Formula, Symmetry, System, Functional, Result, expt.
(1 1 1)-oriented Ga1 O6 Sc3 surface, "Ia-3, #206", on: cation, r²SCAN, adsorption energy of CO on a metal or metalloid ion -0.39 eV; adsorption energy of H2O on a metal or metalloid ion -0.98 eV; adsorption energy of CO on a metal or metalloid ion less that of H2O 0.60 eV, -
Mg1 S2 Y4, "Cmcm, #63", -, r2SCAN+rVV10, surface energy of the lowest termination of the easiest face 0.96 J/m²; work function of the lowest termination of the easiest face 3.23 eV, -
Li2 Se3 Sn2, "P-1, #2", -, r²SCAN, net magnetic moment 0.00 μB/atom, -
F5 O1 Sn2, "C2/m, #12", -, HSE06, volume 14.6 Å³/atom, "volume 14.19 Å³/atom (293 K, diffraction)"
FeB-type zirconium monogermanide, -, -, r2SCAN+rVV10, volume 18.6 Å³/atom, -
Mn1 O4 Se5 Th4, "C2/m, #12", -, r²SCAN, density 7.83 g/cm³; energy above competing phases 113 meV/atom; cohesive energy 6.43 eV/atom, -
PaP, Fm-3m, -, r²SCAN, calculated band gap 0.00 eV, -
O31 S1 Sn16, "Fmm2, #42", -, r2SCANh, net magnetic moment 0.00 μB/atom, -